Computed values

PBEsol run on hexagonal Ti2SiSn in P-6m2 finished: atomic volume = 17 A^3/atom
rigid-ion Morse (force field) run on Zr3Ti2O10 in I4/mmm, at 3 GPa finished: atomic volume = 11 A^3/atom
PBE run on trigonal Na2CoGaO4 in P-3m1, 15 GPa finished: atomic volume = 9 A^3/atom
r²SCAN run on fcc Co finished: atomic volume = 11 A^3/atom [measured: volume 11.13 Å³/atom (291 K, diffraction)]
PBE run on trigonal Nb3W2Mo in P3m1, ε_[11-20] = -0.8%, uniaxial finished: atomic volume = 17 A^3/atom
PBEsol+D3(BJ) run on tetragonal SrAgSeBr in P4/nmm finished: atomic volume = 24 A^3/atom
MACE-MPA-0 (machine-learned potential) run on tetragonal Sr2RuSnO6 in P4/mmm finished: atomic volume = 13 A^3/atom
r²SCAN run on AlN in F-43m finished: atomic volume = 10 A^3/atom [measured: AlN (P63mc): volume 10.43 Å³/atom (diffraction)]
PBEsol run on ZrTi2N3 in P-3m1, -3% biaxial strain in the (0001) plane finished: atomic volume = 10 A^3/atom
MS2 run on zinc-blende ZnS, ε_[111] = +0.75%, uniaxial finished: atomic volume = 20 A^3/atom [measured: unstrained ZnS (F-43m): volume 19.78 Å³/atom (diffraction)]
SevenNet-l3i5 (machine-learned potential) run on monoclinic Cd4HfSnO8 in P2/m, 2.5 GPa finished: atomic volume = 13 A^3/atom
r²SCAN run on Al4P3N in P-43m finished: atomic volume = 17 A^3/atom
PBEsol run on orthorhombic TaNb4N5 in Amm2, (010) biaxial strain, ε = +0.8% finished: atomic volume = 11 A^3/atom
PBE run on tetragonal Ru3CoSi6 in P-4c2 finished: atomic volume = 14 A^3/atom
PBEsol run on tetragonal ScInAl2N4 in I-4, ε_[001] = -2.4%, uniaxial finished: atomic volume = 12 A^3/atom
CHGNet 0.3.0 (machine-learned potential) run on rhombohedral RhCo in R-3m, ε_[11-20] = +1%, uniaxial finished: atomic volume = 13 A^3/atom
SevenNet-l3i5 (machine-learned potential) run on orthorhombic BaAg2ZrTe4 in Cmm2, ε_[100] = +2%, uniaxial finished: atomic volume = 36 A^3/atom
MACE-MPA-0 (machine-learned potential) run on SiGe3O8 in Immm, +1.5% biaxial strain in the (001) plane finished: atomic volume = 10 A^3/atom
PBE run on Ge2N2O in Cmc21, -0.5% biaxial strain in the (001) plane finished: atomic volume = 14 A^3/atom [measured: unstrained Ge2N2O (Cmc21): volume 13.68 Å³/atom (diffraction)]
MACE-MPA-0 (machine-learned potential) run on orthorhombic HfNb2O6 in C222 finished: atomic volume = 25 A^3/atom
MACE-MPA-0 (machine-learned potential) run on A-type Y2O3 in P-3m1 finished: atomic volume = 14 A^3/atom [measured: Y2O3 (Ia-3): volume 14.87 Å³/atom (diffraction)]
PBEsol run on rhombohedral Cd2STe in R3m, ε_[1-100] = +2%, uniaxial finished: atomic volume = 29 A^3/atom
PBEsol run on monoclinic C9Si7 in Pm finished: atomic volume = 10 A^3/atom
r²SCAN run on rhombohedral Mn2Ir4HgGe in R-3m, (0001) biaxial strain, ε = +1.5% finished: atomic volume = 15 A^3/atom